DFT results

| formula | space group | system | method | theoretical band gap [eV] | measured |
|---|---|---|---|---|---|
| C15 Rh2Ca | - | - | HSEsol | 0.00 | band gap = 0 eV (C15, a metal, no gap) |
| Mg2NiAg | Fm-3m | - | hybrid DFT (HSE06) | 0.00 | - |
| Sn2SrCs2Se2S2 | #12 | - | DFT (r2SCAN) | 1.33 | - |
| delafossite CoPdO2 | - | +1% uniaxial deformation along [0001] | LAK | 0.00 | unstrained CoPdO2 (R-3m): band gap = 0 eV (a metal, no gap) |
| TaTlSr2O6 | #12 | - | TPSSh | 3.15 | - |
| MgCaS2 | #166 | - | DFT-PBEsol | 2.56 | - |
| CaK2I4 | #12 | - | GW (G0W0 from r²SCAN) | 6.35 | - |
| Zn2CaPBr3 | #6 | - | DD-PBE0 | 3.37 | - |
| MgGeN2 | #166 | -0.5% uniaxial deformation along [11-20] | PBEsol+D3 | 2.37 | MgGeN2 (Pna21): band gap = 4.28 eV (film, optical transmittance) |
| w-BN | P63mc | - | hybrid DFT (HSE06) | 6.65 | BN (h-BN, P63/mmc): band gap = 5.97 eV (approximate) |
| Ga5P4Sb | #44 | - | DFT (LDA) | 0.63 | - |
| Cd2Hg2SSe2Te | C2 | - | hybrid DFT (HSE06) | 0.71 | - |
| Ba2Ni2SnSbGe4 | Amm2 | on the lattice of Ba2Pt2SnSbGe4 | mTASK | 0.00 | - |
| SrZrN2 | P4/nmm | - | ωB97X | 7.01 | - |
| IrSrLiH6 | #216 | - | mBEEF | 3.95 | - |
| AlCd2LiSe4 | #82 | under 8 GPa pressure | HLE16 | 3.24 | - |
| InAl3S2Se4 | #1 | - | hybrid DFT (HSE06) | 2.92 | - |
| Mg2Hg3Zn3Se8 | P3m1 | - | DFT (LDA) | 0.00 | - |
| RuFe2YLa2Si6 | #12 | - | hybrid DFT (HSE06) | 0.00 | - |
| MnFeAl2 | Fm-3m | - | HSE12s | 0.00 | - |
| Zr3HfP2 | #107 | - | sX-LDA | 0.00 | - |
| AuSr2O2Br | #166 | in the Ba2AuO2Br lattice | DFT (r2SCAN) | 2.81 | - |
| Hf2CSb | #166 | in the Ti2CSb lattice | hybrid DFT (HSE06) | 0.00 | - |
| Ac3Li2NaSb3H3 | #146 | - | M05 | 1.81 | - |